First-principles data

Calculations on GdScGe2O7 (space group C2) with hybrid DFT (HSE06) yield a computed direct gap Eg^dir of 5.78 eV and a computed Eg^SOC of 5.78 eV.

Calculations on CdAsP (space group Pna21) with hybrid DFT (HSE06) yield a computed direct gap Eg^dir of 1.90 eV.

Calculations on Tl2SnO3 (space group Pnma) with hybrid DFT (HSE06) yield a computed direct gap Eg^dir of 1.97 eV, a computed Eg^SOC of 1.75 eV, a volumetric mass density of 8.85 g/cc and an energy above the convex hull of competing phases of -26 meV/atom.

Calculations on Rb2SnAs2Se6 (space group P-3) with hybrid DFT (HSE06) yield a computed direct gap Eg^dir of 1.50 eV and a computed Eg^SOC of 1.25 eV.

With hybrid DFT (HSE06), we obtain for ordered MgSn0.5Ge0.5P2 (space group I-4) a computed direct gap Eg^dir of 2.27 eV and a computed Eg^SOC of 2.26 eV.

With HSE06+D3, we obtain for ordered Mg0.25Hg0.25Cd0.5S (space group I-42m) a computed direct gap Eg^dir of 2.29 eV, a computed Eg^SOC of 2.28 eV, a volumetric mass density of 5.03 g/cc and an energy above the convex hull of competing phases of 34 meV/atom.

Calculations on Mn3WO6 (space group R-3) with hybrid DFT (HSE06) yield a computed direct gap Eg^dir of 2.68 eV and a computed Eg^SOC of 2.61 eV.

Calculations on Mg9Ge5 (space group P63/m) with hybrid DFT (HSE06) yield a computed direct gap Eg^dir of 0.19 eV.

With hybrid DFT (HSE06), we obtain for BiInTe (space group Pnma) a computed direct gap Eg^dir of 0.96 eV.

When Mg0.25Zn0.75Te (alloy, F-43m) is measured, the band gap is 2.4 eV (UV-vis-NIR transmittance). With hybrid DFT (HSE06), we obtain for ordered Mg0.25Zn0.75Te (space group I-42m) a computed direct gap Eg^dir of 2.39 eV and a computed Eg^SOC of 2.09 eV.

When ZnGeAs2 (I-42d) is measured, the band gap is 1.15 eV (chalcopyrite, 300 K) and the band gap is 1.16 eV (chalcopyrite). With hybrid DFT (HSE06), we obtain for chalcopyrite ZnGeAs2 (space group I-42d) a computed direct gap Eg^dir of 1.11 eV and a computed Eg^SOC of 1.02 eV.

With hybrid DFT (HSE06), we obtain for cubic CsCaBr3 a computed direct gap Eg^dir of 5.97 eV.

With hybrid DFT (HSE06), we obtain for SrIn2As2 (space group P63/mmc) a computed direct gap Eg^dir of 0.19 eV and a computed Eg^SOC of 0.16 eV.

With hybrid DFT (HSE06), we obtain for TlGe3SbTe5 (space group R3m) a computed direct gap Eg^dir of 0.89 eV, a computed Eg^SOC of 0.36 eV, a volumetric mass density of 6.57 g/cc and an energy above the convex hull of competing phases of 29 meV/atom.

Calculations on GaSb(BO3)2 (space group C2) with hybrid DFT (HSE06) yield a computed direct gap Eg^dir of 5.56 eV, a computed Eg^SOC of 5.33 eV, a volumetric mass density of 3.70 g/cc and an energy above the convex hull of competing phases of -4 meV/atom.

Measurements on CaTaO2N (Pnma) find an optical gap of 2.4 eV (perovskite, powder, from absorption onset wavelength, diffuse reflectance). Calculations on perovskite CaTaO2N with hybrid DFT (HSE06) yield a computed direct gap Eg^dir of 1.87 eV.

Calculations on S8O (space group Pca21) with hybrid DFT (HSE06) yield a computed direct gap Eg^dir of 3.29 eV.

With hybrid DFT (HSE06), we obtain for Rb2Ba6Sb5HO (space group I4/mcm) a computed direct gap Eg^dir of 1.60 eV.

Experiment gives BiMnVO5 (P-1) a band gap of 1.8 eV (powder, diffuse reflectance). Calculations on BiMnVO5 (space group P-1) with r²SCAN+U yield a computed direct gap Eg^dir of 2.20 eV.

With hybrid DFT (HSE06), we obtain for GdBiTe3 (space group R3m) a computed direct gap Eg^dir of 1.39 eV.

In experiments on SnO2 (cassiterite, P42/mnm), the density is 6.99 g/cm³ (gem-quality mineral). In experiments on SnO2 (rutile, P42/mnm), the band gap is 3.5 eV. With hybrid DFT (HSE06), we obtain for pyrite-type SnO2 (space group Pa-3) a computed direct gap Eg^dir of 2.79 eV, a computed Eg^SOC of 2.68 eV, a volumetric mass density of 7.61 g/cc and an energy above the convex hull of competing phases of 115 meV/atom.

With hybrid DFT (HSE06), we obtain for Cu2ZnSiTe2S2 (space group C2) a computed direct gap Eg^dir of 1.62 eV and a computed Eg^SOC of 1.53 eV.

Experimentally, MgSe (zinc blende, F-43m) has a band gap of 4.05 eV (300 K). With hybrid DFT (HSE06), we obtain for rock-salt MgSe (space group Fm-3m) a computed direct gap Eg^dir of 3.61 eV.

Calculations on Nd3FeGaSe7 (space group P63) with hybrid DFT (HSE06) (remark: 4f levels left out) yield a computed direct gap Eg^dir of 2.49 eV.

With hybrid DFT (HSE06), we obtain for LuMoO4 (space group P2/c) a computed direct gap Eg^dir of 1.81 eV.

Calculations on NdLuO3 (space group Pnma) with hybrid DFT (HSE06) (remark: 4f levels left out) yield a computed direct gap Eg^dir of 6.17 eV.

Calculations on LiSrBS3 (space group Pnma) with hybrid DFT (HSE06) yield a computed direct gap Eg^dir of 3.46 eV and a computed Eg^SOC of 3.42 eV.

With r²SCAN+rVV10, we obtain for LiNbO3-type PbZnO3 a computed direct gap Eg^dir of 0.21 eV.

Measurements on NbO2 (I41/a) find a band gap of 0.88 eV. Calculations on α-NbO2 (space group I41/a) with hybrid DFT (HSE06) yield a computed direct gap Eg^dir of 1.64 eV and a computed Eg^SOC of 1.50 eV.

With hybrid DFT (HSE06), we obtain for LiIn5S8 (space group F-43m) a computed direct gap Eg^dir of 1.66 eV.

With hybrid DFT (HSE06), we obtain for SrMg2As2 (space group P-3m1) a computed direct gap Eg^dir of 2.38 eV.

Calculations on Ti4V7MoO28 (space group P1) with HSEsol yield a computed direct gap Eg^dir of 1.58 eV, a volumetric mass density of 2.91 g/cc and an energy above the convex hull of competing phases of 19 meV/atom.